compound; space group; case; theory; remark; result; lab value
BaBr6LaNa; P3; +1% biaxial strain in the (0001) plane; r2SCAN; -; volume 31.0 Å³ per atom; -
Mo4SeTe7; P3m1; -3.6% biaxial strain in the (0001) plane; r2SCAN+rVV10; doubtful: two programs disagree under rev-vdW-DF2; electron effective mass 0.48 electron masses; -
AlTi6W5; Immm; -; PBEsol; -; formation energy -0.05 eV per atom; -
Al2NiRh; Fm-3m; -; HSE06; -; formation energy -0.96 eV per atom; -
AsGa6Sb5; R3; -; r2SCAN; doubtful: the gap is so narrow that the bands may be crossed or inverted; theoretical band gap 0.14 eV; -
Al2CuNi; Imm2; +3% biaxial strain in the (001) plane, other dimensions held; r2SCAN; -; "density of states within about 0.2 eV of the Fermi level 0.390 states/eV per atom; mean Fermi velocity 6.658 10⁵ m/s; energy relative to the unstrained cell 22.88 meV/atom; mean in-plane stress, positive in tension 9.083 GPa"; -
Cd2Sb2Sr; P-3m1; -; r2SCAN; -; "elastic constant C33 67.85 GPa; elastic constant C44 14.81 GPa; Poisson's ratio (Hill average) 0.289; longitudinal speed of sound in a polycrystal 3.431 km/s; transverse speed of sound in a polycrystal 1.868 km/s; elastic Debye temperature 197.9 K"; -
Se6Si5; C2/m; -; PBEsol; -; volume 19.9 Å³ per atom; -
C6H5N3OSe; P21; at 6 GPa; r2SCAN+D3(BJ); -; theoretical band gap 2.21 eV; -
Ni2AgSn; Ama2; -; PBEsol; -; density of states within about 0.2 eV of the Fermi level 0.637 states/eV per atom; -
Pt5InGe; P4/mmm; +0.75% biaxial strain in the (001) plane; r2SCAN+SOC; -; theoretical band gap 0.00 eV; -
ScTaO4; Cmmm; +1% uniaxial strain along [010]; B3LYP; -; theoretical smallest direct gap 4.138 eV; -
Ge5Se8Sn3; Cm; Cm order with 75% unlike pairs; r2SCAN+rVV10; -; "lattice constant a 9.080 Å; lattice constant b 7.850 Å; lattice constant c 11.22 Å; density 5.610 g/cm³; mean distance to the nearest neighbour 2.589 Å; β of the conventional cell 90.14 °"; -
FeAsO4; C2; on the lattice of FePO4; PBEsol+DMFT; -; "largest lasting moment of a d shell in the paramagnet 4.677 μB; largest instantaneous moment of a d shell 4.706 μB"; -
GeSi5; P2/c; -; LDA; doubtful; electron effective mass 0.28 electron masses; -
Al3InP2Sb2; Cmm2; -; r2SCAN; -; "longitudinal speed of sound in a polycrystal 5.335 km/s; transverse speed of sound in a polycrystal 3.008 km/s; elastic Debye temperature 336.7 K"; -
FeIr7; Fm-3m; -; MACE-MPA-0 (machine-learned potential); not the ground state; formation energy -0.03 eV per atom; -
BeCd4S5; I-4m2; -; PBEsol; doubtful; "mean electronic relative permittivity 6.219; long-wavelength refractive index (mean over directions) 2.494"; -
Fe2Sn4Zn; R-3m; -; r2SCAN; not the ground state; "density 7.451 g/cm³; mean distance to the nearest neighbour 2.640 Å; lattice constant a 4.360 Å; lattice constant c 26.47 Å; mean distance from the Fe site to its 8 nearest neighbours 2.703 Å"; -
PdNi2In; P4/mmm; -; AM05; -; magnetic moment 0.15 μB per atom; -
MoS8SrW5; P1; at 15 GPa; r2SCAN; -; volume 16.7 Å³ per atom; -
Hf3RhFe2Al3; P-62m; -; optPBE-vdW; -; density of states within about 0.2 eV of the Fermi level 0.816 states/eV per atom; -
Nb2NiSe6; C2/m; -; LDA; doubtful: it includes the strain energy of another functional's geometry; formation energy -0.69 eV per atom; -
copper metasilicate; R3c; -; MACE-MPA-0 (machine-learned potential); -; formation energy -1.71 eV per atom; -
In2S2Te; Immm; -; PBEsol; -; "density of states within about 0.2 eV of the Fermi level 0.255 states/eV per atom; shear modulus (Hill average) 19.14 GPa; Young's modulus (Hill average) 49.56 GPa; Poisson's ratio (Hill average) 0.295; longitudinal speed of sound in a polycrystal 3.551 km/s; transverse speed of sound in a polycrystal 1.915 km/s"; -
Sb4Y2Zn; P-4m2; -; PET-MAD-S 1.6 (machine-learned potential); -; "elastic constant C44 32.95 GPa; Poisson's ratio (Hill average) 0.276; longitudinal speed of sound in a polycrystal 3.916 km/s; transverse speed of sound in a polycrystal 2.180 km/s; elastic Debye temperature 242.8 K"; -
AsGa2In4P5; P3m1; -; PET-OMAD-S (machine-learned potential); -; lowest optical phonon at the zone centre (negative if imaginary) 33.07 cm⁻¹; -
As4S3Te3; -; sheet, -1.5% biaxial strain in its plane; HSE06@PBE; doubtful; electron affinity 4.79 eV; -
Li2O3U; C2/m; -; SevenNet-0 (machine-learned potential); -; volume 12.0 Å³ per atom; -
Ga3InN4; R3m; -; B3LYP; -; theoretical smallest direct gap 2.121 eV; In0.25Ga0.75N (alloy, wurtzite, P63mc): band gap = 2.71 eV (film, spectroscopic ellipsometry)
Sc3Sn; Pm-3m; on the lattice of Ti3Sn; vdW-DF-C09; -; "density of states within about 0.2 eV of the Fermi level 1.387 states/eV per atom; mean Fermi velocity 2.281 10⁵ m/s"; -
HfMo2S8; P-3m1; -; rVV10; without LO-TO splitting; highest zone-center phonon 513 cm⁻¹; -